## copper tungsten selenide Cu₂WSe₄ (I4̄2m)
r2SCAN meta-GGA results
largest principal effective mass of holes: 16.23 m_e
energy separation between the highest and second-highest valence bands at the VBM k-point: 0.06 eV
minimum energy separation to the next conduction band for states near the CBM: 0.00 eV
minimum VB1–VB2 splitting over states near the VBM: 0.00 eV
abs(E_c↑ − E_c↓): 0.00 eV
splitting between the spin-up and spin-down valence band maxima: 0.00 eV

## zinc fluoride ZnF₂ (I4/m)
r2SCAN meta-GGA results
volume per atom: 14.2 Å3/atom
expt.: ZnF2 (P42/mnm): volume = 11.56 Å³/atom (293 K, diffraction)

## Ba2PtSn (Amm2)
r2SCAN meta-GGA results
volume per atom: 35.4 Å3/atom

## ZrGeTe₃Se (P2₁/m)
r2SCAN+rVV10 results
volume per atom: 29.2 Å3/atom

## aluminum bromide AlBr₃ (C2/m)
r2SCAN meta-GGA results
ρ: 3.88 g/cc
formation energy with respect to competing phases: -334 meV/atom
crystal binding energy relative to isolated atoms: 3.15 eV atom⁻¹
expt.: AlBr3 (P21/c): density = 3.2 g/cm³ (given as relative density), cohesive energy = 2.95 eV per atom (heats of formation)

## cesium oxide Cs₂O (P3̄m1)
HSE06 hybrid DFT results
computed VBM–CBM gap: 2.15 eV
expt.: Cs2O (R-3m): band gap = 2.0 eV (n-type)

## BaPtIn₂ intermetallic (Cmcm)
r2SCAN, for the best-conducting or the mean polarisation results
first plasmon energy E_p (best-conducting or mean polarisation): 10.32 eV

## CoCO3 (R-3c)
derived from harmonic phonons (r2SCAN+U, with PBE+U's Born charges) results
volumetric specific heat at 298 K from r2SCAN+U harmonic phonons: 2.71 MJ/(m³·K)

## BaCuGa3 (I4mm)
r2SCAN+rVV10 results
magnetic moment: 0.00 Bohr magnetons per atom

## CsAsO₂ (Cc)
DD-RSH-CAM with spin-orbit coupling results
computed DD-RSH-CAM minimum direct gap minus fundamental gap: 0.08 eV

## tin chloride SnCl₂ (Fm3̄m)
r2SCAN+rVV10 results
magnetic moment: 0.00 Bohr magnetons per atom

## wolframite-type InVO₄
HSE06 hybrid DFT results
computed minimum vertical gap between the valence and conduction bands: 3.04 eV